First-principles data

| formula | space group | method | result | expt. |
|---|---|---|---|---|
| zircon scandium vanadate | - | r2SCAN | average volume per atom 11.7 Å^3/atom | volume 11.79 Å³/atom (296 K, diffraction) |
| Ni2Co(0 1 5) surface | #71 | r2SCAN | surface formation energy 2.47 J m⁻² | - |